Computed values

Crystal & Space group & Theory & Theoretical smallest direct gap [eV] & observed \\
\hline
Mg1 O3 Zn2 & P6$_{3}$mc & PBEsol & 1.309 & Mg1 O3 Zn2 (alloy, P63mc): band gap 3.99 eV (film, optical transmission) \\